We ran GGA-PBEsol on Al7NP3As3 (R3m) and found that its computed E_gap is 0.17 eV. We ran MS-B86bl on cubic PdAl₂ (Fm3̄m, no. 225) (at p = 16 GPa) and found that its computed E_gap is 0.00 eV. We ran r2SCAN+D3(BJ) on α-BeI2 (Ibam) and found that its computed E_gap is 4.27 eV. Experimentally, unstrained BaMgF4 (Cmc21) has an optical gap of 9.5 eV (absorption onset from transmission and excitation spectra). We ran DFT-LDA on orthorhombic BaMgF₄ (Cmcm, no. 63) (+1% axial strain in the [010] direction) and found that its computed E_gap is 6.68 eV. We ran DFT-LDA on Sr2LuNbO6 (C2/m) and found that its computed E_gap is 3.10 eV. We ran r2SCAN meta-GGA on monoclinic HfSeS₄ (P2/m, no. 10) and found that its computed E_gap is 1.13 eV. We ran GGA-PBEsol on orthorhombic LaY₂O₄ (Cmcm, no. 63) and found that its computed E_gap is 0.00 eV. We ran r2SCAN meta-GGA on TaSb2PO10 (Fmmm) (at 8 GPa) and found that its computed E_gap is 2.79 eV. Experiment gives unstrained Sn2TiO4 (P42/mbc) a band gap of 1.5 eV (powder, surface photovoltage spectroscopy). When tetragonal Sn₂TiO₄ (P4₂/mbc, no. 135) (+3% isotropic strain within the (001) plane) is calculated with HSE06 hybrid DFT, the computed E_gap is 2.12 eV. We ran GGA-PBEsol on RuIrNi2Al4 (Pmm2) (+2.25% biaxial strain in the (001) plane, other dimensions held) and found that its computed E_gap is 0.00 eV. We ran revPBE0 on trigonal In₆TeSe₂S₃ (P3m1, no. 156) (-1% axial strain in the [112̄0] direction) (remark: doubtful) and found that its computed E_gap is 1.33 eV. When cubic TiCoNiAl (F4̄3m, no. 216) is calculated with r2SCAN meta-GGA, the computed E_gap is 0.00 eV. We ran HSE06+D3 on triclinic C₉H₆AuClN₃PS₃ (P1̄, no. 2) and found that its computed E_gap is 4.22 eV. When LiAlS2 (I-42d) is calculated with HSE06 hybrid DFT, the computed E_gap is 4.60 eV. Experiment gives ZrNiSn (half-Heusler, F-43m) a band gap of 0.66 eV (single crystal, ARPES). When ZrNiSn (Cmcm) is calculated with SCAN+rVV10, the computed E_gap is 0.00 eV. As measured, In0.5Ga0.5N (alloy, wurtzite, P63mc) has a band gap of 1.75 eV (film, 295 K, optical absorption). When orthorhombic InGaN₂ (Pmc2₁, no. 26) is calculated with DFT-LDA, the computed E_gap is 0.48 eV. When tetragonal Ti₅TaSb₂ (P4̄m2, no. 115) (+2% axial strain in the [001] direction) is calculated with HSE06 hybrid DFT, the computed E_gap is 0.00 eV. When orthorhombic PbZn₂STe₂ (Imm2, no. 44) is calculated with HSE06 hybrid DFT, the computed E_gap is 1.49 eV. We ran HSE06 hybrid DFT on monoclinic Bi₂WO₆ (C2/m, no. 12) (-2% isotropic strain within the (100) plane) and found that its computed E_gap is 3.04 eV. We ran HSE06 hybrid DFT on cubic NbCu₃ (Pm3̄m, no. 221) and found that its computed E_gap is 0.00 eV. As measured, unstrained TiRh (phase not stated) has a band gap of 0 eV (a metal, no gap). When L10 TiRh (-2% isotropic strain within the (001) plane) is calculated with HSEsol, the computed E_gap is 0.00 eV. When tetragonal Ti₅FeZn₄ (P4/mmm, no. 123) is calculated with GGA-PBEsol, the computed E_gap is 0.00 eV. We ran GGA-PBEsol on rhombohedral CsInI₃ (R3̄, no. 148) (+1.5% isotropic strain within the (0001) plane) and found that its computed E_gap is 0.00 eV. When tetragonal CdAl₂O₄ (P4̄2m, no. 111) (fixed CdGa₂O₄ cell) is calculated with WC, the computed E_gap is 1.87 eV. We ran HSE06 hybrid DFT on monoclinic TiSn₃S₄Te₄ (C2, no. 5) and found that its computed E_gap is 0.00 eV. We ran DD-r2SCANH on triclinic IBr₃ (P1̄, no. 2) (at p = 4 GPa) and found that its computed E_gap is 1.76 eV. When triclinic C₈H₁₂S₄ (P1̄, no. 2) (at p = 1.5 GPa) is calculated with HSE06+D3, the computed E_gap is 2.58 eV. When orthorhombic CuC₂N₃ (Cmcm, no. 63) (+2% axial strain in the [001] direction) is calculated with HSE06+D3, the computed E_gap is 3.80 eV. When SnAsTe3 (P21/m) is calculated with r2SCAN meta-GGA, the computed E_gap is 0.00 eV. When rhombohedral Si₇Ge₂Sn₅ (R3m, no. 160) (at p = 4 GPa) is calculated with HSE06 hybrid DFT, the computed E_gap is 0.54 eV. When tetragonal ZnCoTe₂ (P4̄m2, no. 115) is calculated with HSE06 hybrid DFT, the computed E_gap is 1.76 eV. We ran GGA-PBEsol on SrCaCu2As2 (P-3m1) (-0.75% uniaxial strain along [0001]) and found that its computed E_gap is 0.00 eV.